Calculated properties

We ran r2SCAN on BaPdSe2 (Cmcm) and found that its E_f is -1.37 eV per atom.
When Sr8ZnAg (Cmmm) is calculated with LDA (remark: doubtful: it includes the strain energy of another functional's geometry), the E_f is -0.04 eV per atom.
We ran HSE06 on nickel monoboride (I4_1/amd) (remark: doubtful: it includes the strain energy of another functional's geometry) and found that its E_f is -0.20 eV per atom. Measurements on NiB (Cmcm) find a formation enthalpy of -46 kJ/mol (quoted from thermochemical reference data).
When Ag4TeSe2S3 (C2/m) is calculated with LAK, the E_f is -0.06 eV per atom.
We ran OFR2 on ScZn2Ga2 (I4/mmm) (remark: doubtful: it includes the strain energy of another functional's geometry) and found that its E_f is -0.35 eV per atom.
When Ir6CoGa5 (Immm) is calculated with HSE06 (remark: doubtful: it includes the strain energy of another functional's geometry), the E_f is -0.58 eV per atom.
We ran PBEsol+D3(BJ) on In3BiSe (P2_1/m) (remark: doubtful: it includes the strain energy of another functional's geometry) and found that its E_f is -0.12 eV per atom.
We ran HSE06 on BaAg2Al2 (P4/nmm) (remark: doubtful: it includes the strain energy of another functional's geometry) and found that its E_f is -0.19 eV per atom.
When Sr2Ca2MgCdP4 (Cm) is calculated with r2SCAN+rVV10 (remark: doubtful: it includes the strain energy of another functional's geometry), the E_f is -1.19 eV per atom.
We ran r2SCAN+rVV10 on Si8Se3S (Cm) and found that its E_f is -0.23 eV per atom.
We ran PBEsol on Rb2PBr5 (I4mm) and found that its E_f is -1.19 eV per atom.
We ran PBEsol on PtNi5Al6 (Cmmm) and found that its E_f is -0.72 eV per atom.
When Pt2NiPdS8 (P-1) is calculated with LDA (remark: doubtful: it includes the strain energy of another functional's geometry), the E_f is -0.46 eV per atom.
We ran PBEsol on Sc3Fe4Ge2Si2 (Immm) (remark: not the ground state) and found that its E_f is -0.67 eV per atom.
When a nanosheet of Hf3VS2Se6 (Cm) (1-layer) is calculated with rVV10, the E_f is -1.08 eV per atom.
When CuZnGaS3 (Cm) is calculated with PET-OMat-S (machine-learned potential), the E_f is -0.64 eV per atom.
We ran PET-OMat-S (machine-learned potential) on MoRu2Co (P-6m2) and found that its E_f is 0.12 eV per atom.
We ran HSE06 on BaSrSn2Zn2Sb4 (Cm) (remark: doubtful: it includes the strain energy of another functional's geometry) and found that its E_f is -0.49 eV per atom.
We ran HSE06 on MgPbSSe (P-6m2) and found that its E_f is -0.94 eV per atom.
When RbCrI3 (C2/m) is calculated with r2SCAN+rVV10 (remark: doubtful: it includes the strain energy of another functional's geometry), the E_f is -1.27 eV per atom.
When ZrPtSi (Pnma) is calculated with rSCAN (remark: doubtful: it includes the strain energy of another functional's geometry), the E_f is -1.22 eV per atom.
When RuRh4Pt4 (I4/mmm) is calculated with r2SCAN, the E_f is -0.03 eV per atom.
When K2LiRhH6 (Fm-3m) is calculated with PBEsol, the E_f is -0.37 eV per atom.
We ran r2SCAN on Co2Ni4Al9 (R3) and found that its E_f is -0.57 eV per atom.